According to PBEsol, Co2MnSi in P4/mmm, No. 123 has a density of states within about 0.4 eV of the Fermi energy of 0.426 states/eV per atom, a spin polarization around the Fermi energy of 52.05 % and a highest spin magnetic moment among all atomic sites of 2.911 μ_B. When Co2MnSi (L21, Fm-3m) is measured, the ordered moment is 3.6 μB (for Mn).

At the HISS level, CsCl-type cobalt monosilicide in Pm-3m, No. 221 shows a density of states within about 0.4 eV of the Fermi energy of 0.088 states/eV per atom, a spin polarization around the Fermi energy of 48.45 % and a highest spin magnetic moment among all atomic sites of 1.098 μ_B.

At the PBEsol level, a neutral O vacancy (next to 2 Ga and 1 Ta) in GaTaO4 in I41md (48-atom cell) shows a calculated largest spacing between adjacent energy levels near the Fermi level of 1.729 eV and a calculated HOMO-LUMO gap of 1.729 eV. Experimentally, undoped GaTaO4 (P2/c) has a band gap of 4.61 eV (powder, diffuse reflectance).

According to r2SCAN, Nb5In in P4/mmm has a cell parameter a of 3.418 Å, a unit cell dimension c of 9.550 Å, a theoretical density of 8.622 g/cm³, a mean NN distance of 2.857 Å and a separation of the closest pair of atoms of 2.819 Å.

According to rSCAN, a W-on-Al substitution in α2-trititanium aluminide (1 out of 6) (remark: doubtful: it includes the strain energy of another functional's geometry) has a substitutional energy of 2.1 eV.

At the r2SCAN level, a (010) film of Y2IrGe (about 8 Å thick (on the ordered crystal's own axes), with Ni for the outermost Ir) shows a work function Φ of 3.4 eV.

At the r2SCAN level, a (11-20)-oriented ScCsS2 surface in P63/mmc, No. 194 (film 7.7 angstroms in thickness) shows a surface energy γ of 0.4 J m⁻².

At the PBEsol level, an isolated sheet of Zr3S5Te shows an ionization potential (IP) of 5.8 eV.

According to PBEsol, Ru substituting for Sn in rutile SnO2 in P42/mnm (1 in 8) has a substitutional energy of 2.6 eV.

At the HSE06+D3(BJ) level, an O-on-S substitution in Sb4SSeTe4 in R3m, No. 160 (1 out of 4) shows a calculated largest spacing between adjacent energy levels near the Fermi level of 0.280 eV and a calculated HOMO-LUMO gap of 0.280 eV.

At the N12-SX level, a sheet of ZrBrCl in R3m (2 layers) (remark: doubtful) shows a conduction band minimum below the vacuum level of 3.1 eV.

At the r2SCAN+SOC level, a neutral Ag-on-Ta antisite in Al3AgTa2 in P63/mmc, No. 194 (36 atoms per supercell) shows a density of states within about 0.4 eV of the Fermi energy of 0.298 states/eV per atom.